DFT results

At the MACE-MPA-0 (machine-learned potential) level, orthorhombic La4Ca4Sb3As (Amm2) shows a V/N of 31 Å3/atom.
At the r²SCAN level, tetragonal PbCdSeTe (P4/nmm) (under 4 GPa) shows a V/N of 27 Å3/atom.
According to rVV10, monoclinic C18H8N4O2 (C2/m) has a V/N of 10 Å3/atom. Experiment gives it a volume of 10.04 Å³/atom (296 K, diffraction).
According to PBEsol, tetragonal IrFeYSi2 (I-4m2) has a V/N of 15 Å3/atom.